{"formula": "wurtzite MgTe", "sg": "P63mc", "case": "(10-10) surface, 4.0 Å film", "xc": "LDA", "electron affinity (EA) [eV]": 3.17}
{"formula": "cubic MnPd2Li", "sg": "Fm-3m", "case": "Sn incorporated on the Li sublattice, 1 out of 8", "xc": "r2SCAN", "DOS near EF (about ±0.4 eV) [states/eV per atom]": 0.288, "near-EF spin polarization [%]": -12.74, "largest atomic spin magnetic moment [μ_B]": 4.134}
{"formula": "InGaSSe", "sg": "R3m", "case": "sheet, 1 layer", "xc": "PBE+D3(BJ)", "theoretical band gap [eV]": 1.36}
{"formula": "alpha-MnTe", "sg": "P63/mmc", "case": "(11-20) surface, 4.2 Å film", "xc": "PBEsol", "remark": "not the ground state", "work function [eV]": 4.75, "expt.": "MnTe (P63/mmc): work function = 5.14 eV (film, UPS)"}
{"formula": "rhombohedral BiSbS3", "sg": "R3m", "case": "2D slab, number of layers: 1", "xc": "LDA", "remark": "doubtful", "valence band maximum below the vacuum level [eV]": 6.28}
{"formula": "BiSbTe3", "sg": "P2/m", "xc": "PBE+D3(BJ)", "heat of formation [eV per atom]": -0.17}
{"formula": "monoclinic Al6P3As2Sb", "sg": "C2", "xc": "HSE06@PBE", "theoretical widest DOS gap near the Fermi level EF [eV]": 1.596, "theoretical energy of the lowest unoccupied state relative to the highest occupied state [eV]": 1.596}
{"formula": "Al3GaN4", "sg": "Pm-3m", "xc": "r2SCAN", "theoretical widest DOS gap near the Fermi level EF [eV]": 2.532, "theoretical energy of the lowest unoccupied state relative to the highest occupied state [eV]": 2.532, "expt.": "Al0.75Ga0.25N (alloy, wurtzite, P63mc): band gap = 5.25 eV (film, 300 K, deep-UV photoluminescence)"}
{"formula": "t-selenium", "case": "neutral O interstitial, 27-atom host supercell", "xc": "PBEsol", "theoretical widest DOS gap near the Fermi level EF [eV]": 0.369, "theoretical energy of the lowest unoccupied state relative to the highest occupied state [eV]": 0.369, "expt.": "undoped Se (hexagonal, P3121): band gap = 1.77 eV"}
{"formula": "trigonal CdZn3S2Se2", "sg": "P3m1", "case": "neutral Zn vacancy (next to 4 Se), 32-atom host supercell", "xc": "PBE+D3(BJ)", "theoretical widest DOS gap near the Fermi level EF [eV]": 1.222, "theoretical energy of the lowest unoccupied state relative to the highest occupied state [eV]": 0.000}
{"formula": "rock-salt titanium nitride(001) surface", "sg": "Fm-3m", "case": "12.7 Å thick layer", "xc": "RPBE", "work function [eV]": 2.72, "expt.": "TiN (Fm-3m): work function = 3.74 eV (approximate value)"}
{"formula": "BeFeCoSi", "sg": "F-43m", "case": "(110) surface, 3.8 Å film", "xc": "LDA", "remark": "doubtful", "DOS near EF (about ±0.2 eV) [states/eV per atom]": 1.582}